{"compound": "HfTi₂IrAu₂Al₃", "space_group": "Amm2", "method": "r2SCAN+SOC", "density of states within about 0.2 eV of the Fermi energy [states/eV per atom]": 0.554}
{"compound": "GaSnSb", "space_group": "P-3m1", "system": "+3% uniaxial strain along [1-100]", "method": "LAK", "calculated E_g [eV]": 0.0}
{"compound": "magnesium lanthanum silicide (Mg₂LaSi₂)", "space_group": "P4/mmm", "method": "SCAN+rVV10", "E_f [eV atom⁻¹]": -0.5}
{"compound": "WGeSi", "space_group": "C2/m", "method": "r2SCAN", "theoretical density [g/cm^3]": 11.08, "mean nearest-neighbour (NN) spacing [Å]": 2.627, "cell length a [Å]": 8.624, "cell length b [Å]": 3.268, "unit-cell parameter c [Å]": 6.541, "lattice parameter β (conventional cell) [°]": 112.2}
{"compound": "scandium oxide (ScO₂)", "space_group": "P-1", "system": "+1% uniaxial deformation along [001]", "method": "MACE-MPA-0 (machine-learned potential)", "frequency of the lowest Γ-point optical mode (negative values denote imaginary frequencies) [1/cm]": 91.10}
{"compound": "zinc nitride (Zn₂N)", "space_group": "Pnnm", "system": "in the unit cell of Co₂N", "method": "HSEsol", "frequency of the lowest Γ-point optical mode (negative values denote imaginary frequencies) [1/cm]": -68.16}
{"compound": "palladium platinum tin sulfide (PdPtSn₂S₈)", "space_group": "P-1", "method": "PBEsol+DMFT", "largest screened d-shell local moment in the paramagnetic phase [μ_B]": 0.000, "max. instantaneous d moment [μ_B]": 0.988}
{"compound": "ordered In₀.₆Al₀.₄P₀.₆As₀.₄", "space_group": "Imm2", "system": "(001) biaxial strain, ε = +1%", "method": "r2SCANh", "calculated minimum direct energy gap [eV]": 1.732}
{"compound": "beryllium lead antimonide (BePbSb₂)", "space_group": "I-42d", "method": "PET-OMAD-S (machine-learned potential)", "bulk modulus [GPa]": 46}
{"compound": "BaSiN₂", "space_group": "I-42d", "method": "PET-OMat-S (machine-learned potential)", "volume [A^3/atom]": 15, "experimental value": "BaSiN2 (Cmce): volume 15.09 Å³/atom (150 K, diffraction)"}
{"compound": "intermetallic Pt₂CuAl", "space_group": "Pmmm", "method": "LDA", "density of states within about 0.2 eV of the Fermi energy [states/eV per atom]": 0.235, "Fermi-surface average of v_F [10⁵ m/s]": 8.554}
{"compound": "cubic InP", "space_group": "F-43m", "system": "(110) biaxial strain, ε = -1%", "method": "r2SCAN", "volume [A^3/atom]": 25, "experimental value": "unstrained InP (F-43m): volume 25.03 Å³/atom (diffraction)"}
{"compound": "beryllium mercury zinc sulfide (Be₃Hg₂ZnS₆)", "space_group": "P3m1", "method": "LDA", "E_f [eV atom⁻¹]": -0.7}
{"compound": "Cs2TeF4Cl2", "space_group": "I4/mmm", "method": "PBEsol", "E_f [eV atom⁻¹]": -2.1}
{"compound": "intermetallic Sc₂Co", "space_group": "I4/mcm", "method": "PBEsol", "frequency of the lowest Γ-point optical mode (negative values denote imaginary frequencies) [1/cm]": 98.22}
{"compound": "BaPbBO3Br", "space_group": "P3", "system": "+2.4% biaxial strain in the (0001) plane", "method": "MACE-MPA-0 (machine-learned potential)", "ΔE vs. the undeformed cell [meV per atom]": 6.668, "average in-plane normal stress (+ tensile, − compressive) [GPa]": 1.723}
{"compound": "Ti₄Si₃Pt", "space_group": "Cmmm", "method": "HSE06", "calculated E_g [eV]": 0.0}
{"compound": "TiTa2C2", "space_group": "Immm", "method": "BEEF-vdW", "volume [A^3/atom]": 13}
{"compound": "intermetallic NbAl₂", "space_group": "P2/m", "method": "HSE06", "remark": "doubtful: it includes the strain energy of another functional's geometry", "E_f [eV atom⁻¹]": -0.3}
{"compound": "BiSbIn₂O₆", "space_group": "Pmn2₁", "system": "+1% uniaxial deformation along [001]", "method": "optB88-vdW", "volume [A^3/atom]": 14}
{"compound": "ordered Cs₀.₅K₀.₅H", "space_group": "R3m", "method": "r2SCAN", "E_f [eV atom⁻¹]": -0.2}
{"compound": "Ba₂La₄SO₇", "space_group": "R3m", "method": "r2SCAN", "remark": "without LO-TO splitting", "highest optical phonon frequency at Γ [1/cm]": 464}
{"compound": "rubidium aluminum telluride (RbAlTe₂)", "space_group": "C2/c", "method": "r2SCAN+D3(BJ)", "volume [A^3/atom]": 38}
{"compound": "ordered Sc₀.₇₅In₀.₂₅N", "space_group": "Cmmm", "method": "r2SCAN", "remark": "without LO-TO splitting", "highest optical phonon frequency at Γ [1/cm]": 632}